{"formula": "RuYF6 (ruthenium yttrium fluoride)", "sg": "R-3m", "xc": "r2SCAN", "density ρ [g/cm3]": 5.419, "average nearest-neighbor distance ⟨dNN⟩ [Å]": 2.031, "lattice parameter a [Å]": 6.753, "cell parameter along the c axis [Å]": 7.077, "average of the 12 shortest interatomic distances from the Y site [Å]": 2.547}
{"formula": "Hf5C4P", "sg": "Immm", "xc": "r2SCAN", "density ρ [g/cm3]": 11.88, "average nearest-neighbor distance ⟨dNN⟩ [Å]": 2.314, "lattice parameter a [Å]": 3.339, "unit-cell parameter b [Å]": 4.809, "cell parameter along the c axis [Å]": 16.91, "average of the 6 shortest interatomic distances from the P site [Å]": 2.500}
{"formula": "LiFeBr2I2", "sg": "C2", "xc": "HSE06", "density ρ [g/cm3]": 3.343, "average nearest-neighbor distance ⟨dNN⟩ [Å]": 2.455, "lattice parameter a [Å]": 9.132, "unit-cell parameter b [Å]": 11.21, "cell parameter along the c axis [Å]": 6.394, "lattice parameter β (conventional cell) [deg]": 133.7}
{"formula": "intermetallic MoCu3Co2", "sg": "P-6m2", "xc": "PBEsol", "density ρ [g/cm3]": 9.347, "average nearest-neighbor distance ⟨dNN⟩ [Å]": 2.521, "lattice parameter a [Å]": 2.553, "cell parameter along the c axis [Å]": 12.73, "average of the 12 shortest interatomic distances from the Cu site [Å]": 2.569}
{"formula": "YNiSb", "sg": "F-43m", "experiment": "a = 6.312 Å (diffraction)", "xc": "PBEsol", "density ρ [g/cm3]": 7.252, "average nearest-neighbor distance ⟨dNN⟩ [Å]": 2.716, "lattice parameter a [Å]": 6.272, "average of the 4 shortest interatomic distances from the Y site [Å]": 2.716}
{"formula": "UPO", "sg": "P4/nmm", "xc": "PBEsol", "density ρ [g/cm3]": 11.14, "average nearest-neighbor distance ⟨dNN⟩ [Å]": 2.334, "lattice parameter a [Å]": 3.391, "cell parameter along the c axis [Å]": 7.386, "average of the 5 shortest interatomic distances from the O site [Å]": 2.423}
{"formula": "intermetallic Ag5Zn3", "sg": "P4/mmm", "xc": "r2SCAN", "density ρ [g/cm3]": 9.479, "average nearest-neighbor distance ⟨dNN⟩ [Å]": 2.769, "lattice parameter a [Å]": 2.860, "cell parameter along the c axis [Å]": 15.75, "average distance from the Zn site to its first coordination shell [Å]": 2.792}
{"formula": "Sr2Ni4CuSb3 (strontium nickel copper antimonide)", "sg": "P-4m2", "xc": "r2SCAN", "density ρ [g/cm3]": 7.157, "average nearest-neighbor distance ⟨dNN⟩ [Å]": 2.686, "lattice parameter a [Å]": 4.387, "cell parameter along the c axis [Å]": 10.11, "average distance from the Ni site to its first coordination shell [Å]": 2.530}
{"formula": "AgNbO3 (silver niobium oxide)", "sg": "C2/m", "experiment": "AgNbO3 (phase not stated): density = 6.8 g/cm³ (theoretical (X-ray) density)", "xc": "r2SCAN", "density ρ [g/cm3]": 6.230, "average nearest-neighbor distance ⟨dNN⟩ [Å]": 1.973, "lattice parameter a [Å]": 10.41, "unit-cell parameter b [Å]": 3.772, "cell parameter along the c axis [Å]": 6.882, "lattice parameter β (conventional cell) [deg]": 101.1}
{"formula": "intermetallic LiNbIrGa", "sg": "F-43m", "xc": "PBEsol", "density ρ [g/cm3]": 10.57, "average nearest-neighbor distance ⟨dNN⟩ [Å]": 2.643, "lattice parameter a [Å]": 6.103, "average of the 8 shortest interatomic distances from the Ga site [Å]": 2.643}
{"formula": "KBiSn2O6 (potassium bismuth tin oxide)", "sg": "R3", "xc": "HSE06", "density ρ [g/cm3]": 7.155, "average nearest-neighbor distance ⟨dNN⟩ [Å]": 2.129, "lattice parameter a [Å]": 5.733, "cell parameter along the c axis [Å]": 14.22, "average distance from the Sn site to its first coordination shell [Å]": 2.056}
{"formula": "MgMoN2 (magnesium molybdenum nitride)", "sg": "P63mc", "xc": "r2SCAN", "density ρ [g/cm3]": 5.694, "average nearest-neighbor distance ⟨dNN⟩ [Å]": 2.025, "lattice parameter a [Å]": 2.940, "cell parameter along the c axis [Å]": 11.55, "average of the 4 shortest interatomic distances from the Mg site [Å]": 2.073}
{"formula": "intermetallic La3Mg4Tb", "sg": "P4/mmm", "xc": "PBEsol", "density ρ [g/cm3]": 4.808, "average nearest-neighbor distance ⟨dNN⟩ [Å]": 3.339, "lattice parameter a [Å]": 3.868, "average of the 8 shortest interatomic distances from the Tb site [Å]": 3.272}
{"formula": "intermetallic HfTaAl", "sg": "P63/mmc", "xc": "r2SCAN", "density ρ [g/cm3]": 11.76, "average nearest-neighbor distance ⟨dNN⟩ [Å]": 2.759, "lattice parameter a [Å]": 4.751, "cell parameter along the c axis [Å]": 5.582, "average of the 14 shortest interatomic distances from the Ta site [Å]": 3.036}
{"formula": "intermetallic FeAu5", "sg": "C2/m", "xc": "r2SCAN", "density ρ [g/cm3]": 17.07, "average nearest-neighbor distance ⟨dNN⟩ [Å]": 2.787, "lattice parameter a [Å]": 9.577, "unit-cell parameter b [Å]": 2.907, "cell parameter along the c axis [Å]": 7.948, "lattice parameter β (conventional cell) [deg]": 113.7}
{"formula": "SnSiC2", "sg": "Pmm2", "xc": "r2SCAN+rVV10", "density ρ [g/cm3]": 4.681, "average nearest-neighbor distance ⟨dNN⟩ [Å]": 1.840, "lattice parameter a [Å]": 2.616, "unit-cell parameter b [Å]": 3.090, "cell parameter along the c axis [Å]": 7.497, "average of the 4 shortest interatomic distances from the Sn site [Å]": 2.482}
{"formula": "Tl2SiSTe2", "sg": "I4mm", "xc": "PBEsol", "density ρ [g/cm3]": 6.662, "average nearest-neighbor distance ⟨dNN⟩ [Å]": 2.689, "lattice parameter a [Å]": 4.076, "cell parameter along the c axis [Å]": 21.73, "average distance from the Tl site to its first coordination shell [Å]": 3.105}
{"formula": "NaScTe2 (sodium scandium telluride)", "sg": "R-3m", "xc": "PBEsol", "density ρ [g/cm3]": 4.797, "average nearest-neighbor distance ⟨dNN⟩ [Å]": 2.979, "lattice parameter a [Å]": 4.167, "cell parameter along the c axis [Å]": 22.32, "average of the 6 shortest interatomic distances from the Na site [Å]": 3.180}
{"formula": "molysite (FeCl3)", "sg": "R-3", "experiment": "density = 2.9 g/cm³ (molysite, measured specific gravity), a = 6.06 Å (FeCl3 type)", "xc": "r2SCAN+rVV10", "remark": "not the ground state", "density ρ [g/cm3]": 2.965, "average nearest-neighbor distance ⟨dNN⟩ [Å]": 2.379, "lattice parameter a [Å]": 6.033, "cell parameter along the c axis [Å]": 17.29, "average of the 6 shortest interatomic distances from the Fe site [Å]": 2.379}
{"formula": "intermetallic MgZrIn", "sg": "P4/nmm", "xc": "r2SCAN", "density ρ [g/cm3]": 5.634, "average nearest-neighbor distance ⟨dNN⟩ [Å]": 3.114, "lattice parameter a [Å]": 3.114, "cell parameter along the c axis [Å]": 14.00, "average of the 12 shortest interatomic distances from the In site [Å]": 3.178}
{"formula": "Sc4CSeS2", "sg": "F222", "xc": "r2SCAN", "density ρ [g/cm3]": 4.001, "average nearest-neighbor distance ⟨dNN⟩ [Å]": 2.438}
{"formula": "Re3Se2Te4", "sg": "P-6m2", "xc": "r2SCAN+rVV10", "density ρ [g/cm3]": 9.022, "average nearest-neighbor distance ⟨dNN⟩ [Å]": 2.639, "lattice parameter a [Å]": 3.553, "cell parameter along the c axis [Å]": 20.66, "average of the 6 shortest interatomic distances from the Re site [Å]": 2.639}
{"formula": "IrAgS4 (iridium silver sulfide)", "sg": "P2/m", "xc": "r2SCAN", "density ρ [g/cm3]": 6.281, "average nearest-neighbor distance ⟨dNN⟩ [Å]": 2.290, "lattice parameter a [Å]": 4.528, "unit-cell parameter b [Å]": 3.586, "cell parameter along the c axis [Å]": 6.986, "lattice parameter β (conventional cell) [deg]": 93.30}
{"formula": "intermetallic Cr3Pd", "sg": "Pm-3n", "xc": "r2SCAN", "density ρ [g/cm3]": 8.841, "average nearest-neighbor distance ⟨dNN⟩ [Å]": 2.378, "lattice parameter a [Å]": 4.619, "average of the 14 shortest interatomic distances from the Cr site [Å]": 2.684}